Simulation summary

NaZnSb, (100)-oriented film, approximately 9 Å thick | DFT-LDA | electron affinity (EA): 3.6 eV
TiPBr in P3m1, trigonal, 2D form, number of layers: 3 | DFT-LDA (remark: doubtful) | electron affinity (EA): 4.4 eV
InGaSe2 in R3m, rhombohedral, 2D form, number of layers: 4 | r2SCAN+D3(BJ) (remark: doubtful) | electron affinity (EA): 5.0 eV
Ga5As4Sb in Imm2, orthorhombic, (100) surface, 6.1-Å-thick slab | DFT (PBE) | electron affinity (EA): 4.6 eV
GaAlSb2 in P3m1, trigonal, (11-20) surface, 8.7-Å-thick slab | HSE06@PBE | electron affinity (EA): 3.7 eV
MoO3-II, 2D form, 1 monolayer | HSE06@PBE | electron affinity (EA): 6.3 eV [observed: MoO3 (Pnma): electron affinity = 6.4 eV]
CsRbClI in R3m, rhombohedral, (11-20) surface, 5.1-Å-thick slab | vdW-DF-cx | electron affinity (EA): 0.9 eV
WSe2, neutral V_{Se} in a sheet, 36-atom supercell | HSE03 (remark: doubtful) | electron affinity (EA): 3.8 eV
GaS in R-3m, rhombohedral, 2D form, number of layers: 2 | DFT-LDA | electron affinity (EA): 4.0 eV
orthorhombic PbF2, (010) surface, 9.6-Å-thick slab | RPBE | electron affinity (EA): 1.7 eV
SnGeSeTe in R3m, rhombohedral, (11-20) surface, 4.2-Å-thick slab | HSE06@PBE | electron affinity (EA): 3.7 eV
Bi2OS2 in P4/nmm, tetragonal, 2D form, number of layers: 2 | HSE06@PBE | electron affinity (EA): 4.3 eV
1T-HfS2 in P-3m1, trigonal, 2D form, number of layers: 3 | rev-vdW-DF2 | electron affinity (EA): 5.3 eV
demicheleite-(I) (BiSI), (010) surface, 8.3-Å-thick slab | HSE06@PBE | electron affinity (EA): 3.7 eV [observed: BiSI (Pnma): electron affinity = 4.3 eV (film, nanostructure, UPS ionisation energy minus optical gap)]
3C-SiC, (110) surface, H-capped slab of thickness 15.5 Å | DFT (PBEsol) | electron affinity (EA): 3.5 eV
3R-WS2, 2D form, number of layers: 3 | HSE06@PBE (remark: doubtful) | electron affinity (EA): 3.6 eV
NaBiO2 in P2_1/m, monoclinic, (001) surface, 19.4-Å-thick slab | DFT (PBE) (remark: doubtful: the cells may differ in a second way, such as a distortion that only some of them made, so their differences needn't come from the stated change) | electron affinity (EA): 2.2 eV
Bi2Sb2Te5Se in Cm, monoclinic, 2D form, number of layers: 2 | PBE+D3(BJ) (remark: doubtful) | electron affinity (EA): 4.7 eV
TlInP2 in R3m, rhombohedral, (11-20) surface, 4.3-Å-thick slab | DFT (PBE) | electron affinity (EA): 3.9 eV
AlTaO4 in C2/m, monoclinic, (110) surface, 7.2-Å-thick slab | DFT (PBE) | electron affinity (EA): 3.2 eV
InBPSb in P3m1, trigonal, (11-20) surface, 3.9-Å-thick slab | WC | electron affinity (EA): 4.1 eV
AlBN2 in Cm, (010) surface, 6.7 Å film | DFT (PBE) | electron affinity (EA): 3.1 eV
Sn2PbS3 in P-3m1, (10-10) surface, 14.5 Å film | optB86b-vdW | electron affinity (EA): 4.2 eV
Mg5S4Te in I-4m2, tetragonal, (100) surface, 4.1-Å-thick slab | HSE06 hybrid DFT | electron affinity (EA): 2.9 eV
Ba2YTaO6 in Fm-3m, cubic, (110) surface, 8.9-Å-thick slab | DFT (PBEsol) | electron affinity (EA): 3.0 eV
rock salt AlN, (001) surface, 10.1-Å-thick slab | rSCAN | electron affinity (EA): 1.2 eV [observed: AlN (P63mc): electron affinity = 1.9 eV]
scheelite-type PbWO4 in I41/a, (001) surface, 11.6 Å film | DFT-LDA | electron affinity (EA): 4.5 eV
wolframite-type ScTaO4, (010) surface, 11.3-Å-thick slab | r2SCAN+D3(BJ) | electron affinity (EA): 2.8 eV
In2GaAlAs4 in Cm, monoclinic, (010) surface, 4.2-Å-thick slab | LAK | electron affinity (EA): 3.4 eV
SC16 GaAs in Pa-3, (110) surface, 4.9 Å film | WC (remark: doubtful: the cells may differ in a second way, such as a distortion that only some of them made, so their differences needn't come from the stated change) | electron affinity (EA): 4.2 eV [observed: GaAs (F-43m): electron affinity = 4.07 eV (single crystal, (110) face, photoelectric threshold minus gap)]
marcasite-type OsP2 in Pnnm, (010) surface, 14.7 Å film | r2SCAN meta-GGA | electron affinity (EA): 4.9 eV
AuBr in P4_2/ncm, tetragonal, 2D form, 1 monolayer | MS2 | electron affinity (EA): 3.2 eV